Simulation summary

With hybrid DFT (HSE06), we obtain for orthorhombic Cd$_{2}$PtO$_{4}$ [Pbam, no. 55] a computed minimum direct band gap of 2.132 eV.
Calculations on tetragonal BeCdO$_{2}$ [I$\bar{4}$2d, no. 122] (uniaxially strained by +2% along [100]) with hybrid DFT (HSE06) yield a computed minimum direct band gap of 2.963 eV.
With DFT-PBEsol, we obtain for hexagonal LiICl$_{2}$ [P6$_{3}$/mmc, no. 194] a computed minimum direct band gap of 0.697 eV.
Calculations on KLaTi2O6 [C2/m] (-2% uniaxial strain along [010]) with DFT-PBEsol yield a computed minimum direct band gap of 3.493 eV.
Calculations on rock-salt YN [Fm-3m] (+0.5% biaxial strain in the (001) plane) with HISS yield a computed minimum direct band gap of 2.108 eV, an energy difference ΔE with respect to the unstrained lattice of 0.876 meV atom⁻¹ and a mean in-plane normal stress in the tension-positive convention of 1.903 GPa. In the lab, unstrained YN (Fm-3m) shows a smallest direct gap of 1.45 eV (powder, optical absorption edge).
With HISS+SOC, we obtain for monoclinic ordered Mo$_{0.5}$W$_{0.5}$SSe [Cm, no. 8] a computed minimum direct band gap of 1.788 eV. In experiments on Mo0.5W0.5SSe (alloy, P63/mmc), the optical gap is 1.74 eV (nanostructure, UV-Vis absorbance).
With HISS+SOC, we obtain for rhombohedral KIrSe$_{2}$ [R3m, no. 160] a computed minimum direct band gap of 2.560 eV.
Calculations on orthorhombic ordered GaP$_{0.2}$As$_{0.6}$Sb$_{0.2}$ [Imm2, no. 44] (in the unit cell of Al$_{5}$PAs$_{3}$Sb) with AK13 yield a computed minimum direct band gap of 1.083 eV.
Calculations on monoclinic ordered MgSe$_{0.75}$Te$_{0.25}$ [Cm, no. 8] (uniaxially strained by -0.5% along [010]) with DFT (r2SCAN) yield a computed minimum direct band gap of 2.642 eV.
Calculations on tetragonal Y$_{4}$Cu$_{4}$O$_{4}$SSe$_{3}$ [P4mm, no. 99] with DD-RSH-CAM+SOC yield a computed minimum direct band gap of 3.140 eV.
Calculations on rhombohedral ordered Sc$_{0.6}$Al$_{0.4}$N [R$\bar{3}$m, no. 166] with r2SCAN+rVV10 yield a computed minimum direct band gap of 1.929 eV.
Calculations on wurtzite AlP (external pressure of 0.5 GPa) with DD-RSH-CAM yield a computed minimum direct band gap of 3.272 eV. In the lab, AlP (F-43m) at ambient pressure shows a smallest direct gap of 3.55 eV (300 K).
Calculations on rhombohedral HgGa$_{2}$Se$_{2}$ [R$\bar{3}$m, no. 166] with hybrid DFT (HSE06) yield a computed minimum direct band gap of 2.260 eV.
Calculations on In7PAs6 [R3m] with HISS yield a computed minimum direct band gap of 0.785 eV.
Calculations on Sr2Lu2Cu2Se3S3 [Cm] (+1.5% uniaxial strain along [010]) with DFT (r2SCAN) yield a computed minimum direct band gap of 1.644 eV.
With hybrid DFT (HSE06), we obtain for HfSnO4 [Cmmm] (-1.5% biaxial strain in the (100) plane) a computed minimum direct band gap of 4.275 eV.
With DFT (LDA), we obtain for ramsdellite TiO$_{2}$ [Pnma, no. 62] (external pressure of 20 GPa) a computed minimum direct band gap of 2.284 eV. Experimentally, TiO2 (anatase, I41/amd) at ambient pressure has a smallest direct gap of 3.5 eV.
With hybrid DFT (HSE06), we obtain for monoclinic AlNbO$_{4}$ [P2/c, no. 13] a computed minimum direct band gap of 4.905 eV.
Calculations on hexagonal-diamond Ge (shear strain of +1.5% between the [0001] and [11$\bar{2}$0] directions) with hybrid DFT (HSE06) yield a computed minimum direct band gap of 0.305 eV.
With PBE0, we obtain for rhombohedral ordered Cd$_{0.5}$Zn$_{0.5}$S$_{0.5}$Se$_{0.5}$ [R3m, no. 160] (-4.5% strain along [0001], no Poisson relaxation) a computed minimum direct band gap of 2.523 eV. As measured, Cd0.5Zn0.5S0.5Se0.5 (wurtzite, P63mc) has a band gap of 2.45 eV (film, 300 K, optical transmission).
Calculations on NaAgF6 [R-3m] (at 1.5 GPa) with hybrid DFT (HSE06) yield a computed minimum direct band gap of 3.183 eV.
Calculations on Al3InP3As [Pmm2] with HSE12 yield a computed minimum direct band gap of 2.496 eV.
Calculations on tetragonal Cs$_{2}$KZrOH$_{5}$ [I4mm, no. 107] with hybrid DFT (HSE06) yield a computed minimum direct band gap of 3.764 eV.
With HSE06+D3(BJ), we obtain for ZrSn2S2Se4 [P3m1] (+2.4% uniaxial strain along [0001], other dimensions held) a computed minimum direct band gap of 1.540 eV, an energy difference ΔE with respect to the unstrained lattice of 1.714 meV atom⁻¹ and a σ (uniaxial, tension positive) of 0.917 GPa.